First-principles data

| crystal | space group | system | theory | remark | result | experiment |
|---|---|---|---|---|---|---|
| tetragonal YCu₄Al₈ | I4/mmm, no. 139 | -1% (100) biaxial strain | GGA-PBE | - | c-axis lattice parameter 5.092 Å; ρ 4.714 g/cm³; mean nearest-neighbor separation 2.620 Å; shortest center-to-vertex distance in the Y coordination polyhedron 3.039 Å; distance from Y to its farthest first-shell neighbor 3.360 Å | unstrained YCu4Al8 (CeMn4Al8 type, I4/mmm): a = 8.72, c = 5.16 Å |
| trigonal K₃NaCr₂O₈ | P3̄m1, no. 164 | -1% (101̄0) biaxial strain | GGA-PBEsol | - | c-axis lattice parameter 7.410 Å; ρ 2.851 g/cm³; mean nearest-neighbor separation 1.907 Å; shortest center-to-vertex distance in the Cr coordination polyhedron 1.626 Å; distance from Cr to its farthest first-shell neighbor 1.655 Å; strain component in the direction normal to (101̄0) 0.681 % | unstrained K3NaCr2O8 (hexagonal, P-3m1): density = 2.767 g/cm³; unstrained K3NaCr2O8 (P-3m1): a = 5.858, c = 7.523 Å (diffraction) |
| Pb2HgSn2Te5 | P4mm | +1% biaxial strain in the (001) plane | r²SCAN | - | c-axis lattice parameter 16.02 Å; ρ 7.655 g/cm³; mean nearest-neighbor separation 3.107 Å; shortest center-to-vertex distance in the Hg coordination polyhedron 2.898 Å; distance from Hg to its farthest first-shell neighbor 3.200 Å; strain component in the direction normal to (001) -0.242 % | - |
| tetragonal Cs₂SnICl₅ | I4mm, no. 107 | -1.5% (100) biaxial strain | GGA-PBE | - | c-axis lattice parameter 10.50 Å; ρ 3.480 g/cm³; mean nearest-neighbor separation 2.823 Å; shortest center-to-vertex distance in the Cl coordination polyhedron 2.462 Å; distance from Cl to its farthest first-shell neighbor 2.494 Å; strain component in the direction normal to (100) 1.173 % | - |
| hexagonal Ga₂NP | P6̄m2, no. 187 | - | PBE+D3(BJ) | doubtful | c-axis lattice parameter 6.878 Å | - |
| trigonal AgCu₂Au | P3m1, no. 156 | +1.2% (101̄0) biaxial strain | GGA-PBEsol | - | c-axis lattice parameter 8.831 Å; ρ 12.37 g/cm³; mean nearest-neighbor separation 2.601 Å; shortest center-to-vertex distance in the Ag coordination polyhedron 2.708 Å; distance from Ag to its farthest first-shell neighbor 2.974 Å | - |
| hexagonal TiMoSe₄ | P6̄m2, no. 187 | - | rev-vdW-DF2 | doubtful | c-axis lattice parameter 12.80 Å | - |
| hcp Cd | P63/mmc | -1.5% biaxial strain in the (0001) plane | GGA-PBEsol | doubtful: the k-mesh, or the interpolation on it, may be too coarse | c-axis lattice parameter 5.660 Å; ρ 9.167 g/cm³; distance from Cd to its farthest first-shell neighbor 3.283 Å; strain component in the direction normal to (0001) 0.567 % | unstrained Cd (hcp, P63/mmc): a = 2.973, c = 5.605 Å (293 K); unstrained Cd (hexagonal, P63/mmc): density = 8.65 g/cm³ (298 K) |
| tetragonal In₃GaN₂As₂ | P4̄m2, no. 115 | -1% (100) biaxial strain | GGA-PBEsol | - | c-axis lattice parameter 21.74 Å; ρ 6.230 g/cm³; mean nearest-neighbor separation 2.262 Å; shortest center-to-vertex distance in the N coordination polyhedron 2.095 Å; distance from N to its farthest first-shell neighbor 2.225 Å; strain component in the direction normal to (100) 1.271 % | - |
| CdHgTe2 | P-4m2 | +2% biaxial strain in the (100) plane | GGA-PBEsol | - | c-axis lattice parameter 6.620 Å; ρ 6.706 g/cm³; mean nearest-neighbor separation 2.832 Å; shortest center-to-vertex distance in the Te coordination polyhedron 2.828 Å; distance from Te to its farthest first-shell neighbor 2.848 Å; strain component in the direction normal to (100) -1.823 % | - |
| tetragonal ordered ZnSe₀.₅Te₀.₅ | P4̄m2, no. 115 | -0.5% (100) biaxial strain | GGA-PBEsol | - | c-axis lattice parameter 5.805 Å; ρ 5.622 g/cm³; mean nearest-neighbor separation 2.498 Å; shortest center-to-vertex distance in the Te coordination polyhedron 2.593 Å; distance from Te to its farthest first-shell neighbor 2.596 Å; strain component in the direction normal to (100) 0.375 % | - |
| rhombohedral CaCdF₄ | R3̄m, no. 166 | +1.5% (101̄0) biaxial strain | GGA-PBE | - | c-axis lattice parameter 19.41 Å; ρ 4.485 g/cm³; mean nearest-neighbor separation 2.356 Å; shortest center-to-vertex distance in the F coordination polyhedron 2.352 Å; distance from F to its farthest first-shell neighbor 2.421 Å; strain component in the direction normal to (101̄0) -1.569 % | - |
| GaN | - | +1.6% (101̄0) biaxial strain | GGA-PBE | - | c-axis lattice parameter 5.328 Å; ρ 5.776 g/cm³; mean nearest-neighbor separation 1.973 Å; shortest center-to-vertex distance in the Ga coordination polyhedron 1.973 Å; distance from Ga to its farthest first-shell neighbor 1.999 Å; strain component in the direction normal to (101̄0) -0.902 % | unstrained GaN (P63mc): a = 3.19, c = 5.189 Å, density = 6.1 g/cm³ (298 K) |
| VMnN | I41md | +3% uniaxial strain along [100] | GGA-PBE | doubtful | c-axis lattice parameter 7.640 Å; ρ 6.436 g/cm³; mean nearest-neighbor separation 1.929 Å; shortest center-to-vertex distance in the Mn coordination polyhedron 1.951 Å; distance from Mn to its farthest first-shell neighbor 2.050 Å; strain averaged over the two transverse directions -1.055 % | - |
| tetragonal Zr₂GeSiO₈ | I4̄, no. 82 | +3% (110) biaxial strain | GGA-PBE | - | c-axis lattice parameter 10.98 Å; ρ 5.258 g/cm³; mean nearest-neighbor separation 1.803 Å; shortest center-to-vertex distance in the Si coordination polyhedron 1.673 Å; distance from Si to its farthest first-shell neighbor 1.695 Å; strain component in the direction normal to (110) -2.138 % | - |
| B11 TiAg | P4/nmm, no. 129 | -1.5% [100] uniaxial strain | GGA-PBEsol | - | c-axis lattice parameter 8.108 Å; ρ 7.853 g/cm³; mean nearest-neighbor separation 2.796 Å; shortest center-to-vertex distance in the Ti coordination polyhedron 2.762 Å; distance from Ti to its farthest first-shell neighbor 2.896 Å; strain averaged over the two transverse directions 0.427 % | unstrained TiAg (γCuTi type (B11), P4/nmm): a = 2.9, c = 8.15 Å (converted to the accepted unit cell) |
| RuCuAl2 | P4/mmm | -2% biaxial strain in the (100) plane | GGA-PBE | - | c-axis lattice parameter 5.607 Å; ρ 6.870 g/cm³; mean nearest-neighbor separation 2.575 Å; shortest center-to-vertex distance in the Al coordination polyhedron 2.565 Å; distance from Al to its farthest first-shell neighbor 3.133 Å; strain component in the direction normal to (100) 2.101 % | - |
| rhombohedral LuGaAl₂O₆ | R3, no. 146 | +2.4% (101̄0) biaxial strain | GGA-PBE | - | c-axis lattice parameter 14.12 Å; ρ 6.227 g/cm³; mean nearest-neighbor separation 1.932 Å; shortest center-to-vertex distance in the Al coordination polyhedron 1.871 Å; distance from Al to its farthest first-shell neighbor 2.083 Å; strain component in the direction normal to (101̄0) -1.662 % | - |
| La2YScO6 | Pm | - | GGA-PBE | doubtful | c-axis lattice parameter 6.833 Å | - |
| trigonal Cd₃S₂Se | P3m1, no. 156 | -1% (101̄0) biaxial strain | GGA-PBEsol | - | c-axis lattice parameter 20.23 Å; ρ 5.217 g/cm³; mean nearest-neighbor separation 2.529 Å; shortest center-to-vertex distance in the S coordination polyhedron 2.510 Å; distance from S to its farthest first-shell neighbor 2.532 Å; strain component in the direction normal to (101̄0) 1.142 % | - |
| tetragonal LiInO₂ | - | +2.4% (100) biaxial strain | GGA-PBEsol | - | c-axis lattice parameter 9.491 Å; ρ 5.693 g/cm³; mean nearest-neighbor separation 2.145 Å; shortest center-to-vertex distance in the O coordination polyhedron 2.142 Å; distance from O to its farthest first-shell neighbor 2.736 Å; strain component in the direction normal to (100) -1.972 % | unstrained LiInO2 (tetragonal, α-LiFeO2 type, I41/amd): a = 4.316, c = 9.347 Å (X-ray diffraction) |
| monoclinic ordered NiGe₀.₁₂₅Si₀.₈₇₅ | Pm, no. 6 | +1.5% [100] uniaxial strain | GGA-PBE | doubtful | c-axis lattice parameter 11.35 Å | - |
| BiNiO3 | R3c | +1.5% biaxial strain in the (11-20) plane | GGA-PBE | - | c-axis lattice parameter 13.62 Å; ρ 8.768 g/cm³; mean nearest-neighbor separation 2.049 Å; shortest center-to-vertex distance in the Ni coordination polyhedron 1.964 Å; distance from Ni to its farthest first-shell neighbor 2.033 Å; strain component in the direction normal to (112̄0) -1.330 % | - |
| trigonal Na₂BaMgPNO₈ | P3, no. 143 | +1.2% [112̄0] uniaxial strain | GGA-PBE | - | c-axis lattice parameter 7.274 Å; ρ 3.672 g/cm³; mean nearest-neighbor separation 1.734 Å; shortest center-to-vertex distance in the N coordination polyhedron 1.321 Å; distance from N to its farthest first-shell neighbor 1.439 Å; strain averaged over the two transverse directions -0.381 % | - |
| tetragonal ordered Cd₀.₅Hg₀.₅O | P4/mmm, no. 123 | +2.25% [100] uniaxial strain | GGA-PBEsol | - | c-axis lattice parameter 4.720 Å; ρ 10.43 g/cm³; mean nearest-neighbor separation 2.360 Å; shortest center-to-vertex distance in the Cd coordination polyhedron 2.360 Å; distance from Cd to its farthest first-shell neighbor 2.413 Å; strain averaged over the two transverse directions -0.865 % | - |
| tetragonal Li₅AgO₂S | P4/mmm, no. 123 | +0.75% [100] uniaxial strain | GGA-PBEsol | - | c-axis lattice parameter 8.096 Å; ρ 2.941 g/cm³; mean nearest-neighbor separation 2.015 Å; shortest center-to-vertex distance in the Li coordination polyhedron 1.919 Å; distance from Li to its farthest first-shell neighbor 2.027 Å; strain averaged over the two transverse directions -0.120 % | - |
| trigonal Zr₂Nb₄C₃N₃ | P3m1, no. 156 | -1.2% (101̄0) biaxial strain | GGA-PBE | - | c-axis lattice parameter 16.17 Å; ρ 7.807 g/cm³; mean nearest-neighbor separation 2.209 Å; shortest center-to-vertex distance in the Zr coordination polyhedron 2.225 Å; distance from Zr to its farthest first-shell neighbor 2.345 Å; strain component in the direction normal to (101̄0) 0.711 % | - |
| rhombohedral RuCo₃Si₄ | R3, no. 146 | +4.5% (101̄0) biaxial strain | GGA-PBEsol | - | c-axis lattice parameter 8.148 Å; ρ 6.823 g/cm³; mean nearest-neighbor separation 2.316 Å; shortest center-to-vertex distance in the Ru coordination polyhedron 2.341 Å; distance from Ru to its farthest first-shell neighbor 2.908 Å; strain component in the direction normal to (101̄0) -3.234 % | - |
| MoSO6 | Pmn21 | - | rev-vdW-DF2 | doubtful | c-axis lattice parameter 4.165 Å | - |
| trigonal Pb₂GeSe₃ | P3̄m1, no. 164 | -0.5% (101̄0) biaxial strain | GGA-PBEsol | - | c-axis lattice parameter 10.27 Å; ρ 7.787 g/cm³; mean nearest-neighbor separation 2.919 Å; shortest center-to-vertex distance in the Ge coordination polyhedron 2.821 Å; distance from Ge to its farthest first-shell neighbor 2.830 Å; strain component in the direction normal to (101̄0) 0.446 % | - |
| paraelectric hexagonal YMnO₃ | - | +1% (101̄0) biaxial strain | GGA-PBE | - | c-axis lattice parameter 11.45 Å; ρ 4.956 g/cm³; shortest center-to-vertex distance in the Mn coordination polyhedron 1.898 Å; strain component in the direction normal to (101̄0) -1.131 % | unstrained YMnO3 (hexagonal, P63cm): density = 5.14 g/cm³ (single crystal) |
| CuAu-ordered GaSb₀.₅As₀.₅ | - | +0.8% (100) biaxial strain | GGA-PBEsol | - | c-axis lattice parameter 5.948 Å; ρ 5.361 g/cm³; mean nearest-neighbor separation 2.538 Å; shortest center-to-vertex distance in the As coordination polyhedron 2.507 Å; distance from As to its farthest first-shell neighbor 2.517 Å; strain component in the direction normal to (100) -0.500 % | - |